Calculated properties

In experiments on unstrained CaS (Fm-3m), the band gap is 4.41 eV.
Task: estimate the HSE06 result for rocksalt CaS (Fm-3m) (+1.2% biaxial strain in the (111) plane).
Answer: computed energy gap 3.4 eV

Task: estimate the HSE06@PBE result for LuGaO3 (P63/mmc) (+1.5% shear strain between [0001] and [11-20]).
Answer: computed energy gap 4.0 eV

Q: What does HSE06 give for HfO9Pb3Ti2 (Cmmm)?
A: The computed energy gap is 3.3 eV.

Task: estimate the PBE+D3(BJ) result for In4SSe2Te (P3m1).
Answer: computed energy gap 0.2 eV

Task: estimate the PBE result for Co2Ir (Immm) (+4.5% biaxial strain in the (010) plane).
Answer: computed energy gap 0.0 eV

Measurements on unstrained BaO3Sn (perovskite, Pm-3m) find a band gap of 3.1 eV.
Task: estimate the PBE+D3 result for BaO3Sn (Imma) (-1.6% uniaxial strain along [001]).
Answer: computed energy gap 0.8 eV

Q: What does HSE06@PBE give for In2AlAs3 (Imm2)?
A: The computed energy gap is 1.0 eV.

Q: What does LDA give for Fe2RuZn (Fm-3m)?
A: The computed energy gap is 0.0 eV.

Experiment gives NaNbO3 (Pbcm) a band gap of 3.78 eV (295 K, spectroscopic ellipsometry).
Q: What does PBE0@PBE give for NaNbO3 (R3m)?
A: The computed energy gap is 4.9 eV.

Q: What does PBEsol give for Br3CaTl (Pm-3m) (on the lattice of CsCaBr3)?
A: The computed energy gap is 3.2 eV.

Task: estimate the AM05 result for GeMg2O6Si (R3).
Answer: computed energy gap 4.7 eV

Task: estimate the LDA result for AsNa3S4 (P-42_1c) (at 3 GPa).
Answer: computed energy gap 1.1 eV